ZnNiO2 (Pmmm); r2SCAN meta-GGA; enthalpy of formation -1.3 eV/atom
Cu2ZnSiSeSTe2 (Cm); DFT-LDA; energy of mixing ΔE_mix (reference states: Cu2ZnSiS2Te2 and Cu2ZnSiSe2Te2, both in space group Fmm2) -1.746 meV per atom
In2Se2BrI (Cm); DFT-LDA (remark: doubtful: it relaxed to a cell whose proportions differ from the given one's by over 8%); bulk modulus B0 21 GPa
Ba3Sr3As2PBr3 (Cm); GAM (remark: doubtful); direction-averaged hole mass mh (harmonic mean) 2.250 m_0
ordered Cu3In0.5Ga0.5 (P-6m2); SCAN+rVV10; density of states within about 0.2 eV of the Fermi energy 0.293 states/eV per atom
SrAg2Si2 (I4/mmm); r2SCAN+rVV10; density of states within about 0.2 eV of the Fermi energy 0.285 states/eV per atom
WRu (Cmmm), same cell size and shape as TaRu; r2SCAN meta-GGA; theoretical band gap 0.0 eV; vs experimental value: unstrained WRu (phase not stated): band gap = 0 eV (a metal, no gap)
PdAlO2 (R-3m); rVV10; lowest ω_opt(Γ) (< 0 if imaginary) 166.5 cm^-1
Cu3Au-type Pt3Sn; DFT (PBEsol); lowest ω_opt(Γ) (< 0 if imaginary) 90.85 cm^-1
V4Au2CN (P-3m1); PET-OMAD-S (machine-learned potential); atomic volume 12 A^3/atom
AgInSn (Ima2); r2SCAN meta-GGA (remark: doubtful: the k-mesh, or the interpolation on it, may be too coarse); average nearest-neighbor distance ⟨dNN⟩ 2.944 Å; unit-cell parameter a 5.730 Å; b 6.909 Å; c 6.971 Å
ordered Cd0.25Mg0.75O (P-4m2); r2SCAN meta-GGA; enthalpy of formation -2.4 eV/atom
Ti4PtLi (P4/mmm), -2.4% (110) biaxial strain; PET-OMat-S (machine-learned potential); ΔE vs. the undeformed cell 7.449 meV per atom; average of the two in-plane principal stresses (tension taken as positive) -2.995 GPa
Rb2MgSiTe4 (I-42m); DFT (PBEsol) (remark: without LO-TO splitting); highest optical phonon frequency at Γ 344 cm^-1
BaInGa2Ge (Imm2); AM05; atomic volume 24 A^3/atom
SiGe3S4Se4 (P1); HSE06+D3(BJ); G_VRH 10.31 GPa; modulus of elasticity (Hill average) 26.06 GPa; maximum zone-centre phonon frequency ω_max of the modelled cell 546.2 cm^-1; energy of mixing ΔE_mix (reference states: SiSSe and GeSSe, both in space group P21/c) 0.600 meV per atom; Poisson's ratio from the Hill-averaged bulk and shear moduli 0.264
CrCo2 (P63/mmc); vdW-DF2; density of states within about 0.2 eV of the Fermi energy 1.258 states/eV per atom
Sc4Al3N7 (R3m); PET-OMat-S (machine-learned potential); stiffness matrix element C44 137.5 GPa; Poisson's ratio from the Hill-averaged bulk and shear moduli 0.222; longitudinal sound velocity vl (polycrystalline) 9.886 km s⁻¹; transverse elastic wave velocity in the polycrystal 5.912 km s⁻¹; Debye temperature (elastic) 897.9 K
ordered AlAs0.2Sb0.8 (R3m); DFT (PBEsol); direction-averaged hole mass mh (harmonic mean) 0.182 m_0; G_VRH 30.05 GPa; modulus of elasticity (Hill average) 76.53 GPa; stiffness matrix element C11 101.0 GPa; stiffness matrix element C12 35.68 GPa
InGa3NP2As (Pmm2), -1.5% biaxial strain in the (001) plane; r2SCAN meta-GGA; d_max from Ga to its first coordination shell 2.405 Å; out-of-plane strain normal to (001) 1.484 %
Ag2PbBr4 (C2/m); GFN1-xTB (tight binding) (remark: doubtful: it relaxed to a cell whose proportions differ from the given one's by over 8%); CBM effective mass 1.32 m_0
Au3Cu5 (Cmmm), +2.4% (001) biaxial strain; HSE06 hybrid DFT; density of states within about 0.2 eV of the Fermi energy 0.194 states/eV per atom; ΔE vs. the undeformed cell 5.124 meV per atom; average of the two in-plane principal stresses (tension taken as positive) 2.607 GPa
Na6H4IBr (C2/m); DFT (PBEsol); theoretical band gap 2.6 eV
CrB-type ZrSi, +2% (010) biaxial strain; r2SCAN meta-GGA; atomic volume 18 A^3/atom; vs experimental value: unstrained ZrSi (Cmcm): volume = 17.49 Å³/atom (diffraction)
ordered Ge0.75Sn0.25 (C2/m); r2SCAN meta-GGA; atomic volume 26 A^3/atom
Rh3ZnGa2 (P4/mmm); PET-OMat-S (machine-learned potential); enthalpy of formation -0.6 eV/atom
CuZn2BS4 (I-4); mBJ; CBM effective mass 0.31 m_0
WMoSiGe3 (Cm), uniaxial strain ∥ [100]: +1%; MACE-MPA-0 (machine-learned potential) (remark: without LO-TO splitting); highest optical phonon frequency at Γ 308 cm^-1
Pt7Ni2 (P-31m), under an applied pressure of 5 GPa; vdW-DF-cx; density of states within about 0.2 eV of the Fermi energy 1.617 states/eV per atom; maximum site-projected spin moment 0.839 μB
RbTl2NbSe4 (I-42m); PET-MAD-S 1.6 (machine-learned potential); atomic volume 33 A^3/atom
ZrMnCoGe (F-43m), +1.5% (001) biaxial strain; r2SCAN meta-GGA (remark: without LO-TO splitting); highest optical phonon frequency at Γ 260 cm^-1
ZrSnO4 (I41md); MACE-MPA-0 (machine-learned potential); atomic volume 13 A^3/atom